Computed values

Formula	Space group	Method	Bulk modulus B_0 [GPa]	lab value
gallium(III) sulfide	Imm2	r2SCAN meta-GGA	37	Ga2S3 (Cc): bulk modulus = 47 GPa (powder, high-pressure X-ray diffraction)
PdCu4Sn	F-43m	PET-OMAD-S (machine-learned potential)	131	-
B2 AlRu	Pm-3m	r2SCAN meta-GGA	223	bulk modulus = 208 GPa (polycrystal, experimental column of Table 8)
CaPdAl6	P4/mmm	HSE06 hybrid DFT	80	-
Al5As3Se3	Pmm2	GGA-PBEsol	48	-
CaCu2Sn	R-3m	PET-MAD-S 1.6 (machine-learned potential)	55	-
Sn2PtSe5S	Cm	rVV10	36	-
NbW2CN2	Amm2	PET-OMAD-S (machine-learned potential)	342	-
SrPtH4	Immm	SevenNet-0 (machine-learned potential)	36	-
Cu2ZnPbS4	I-42m	GGA-PBEsol	73	-
Ag2SiTe3	P21/c	r2SCAN meta-GGA	30	-
Sr4Au4BiSb3	P-43m	GGA-PBEsol	56	-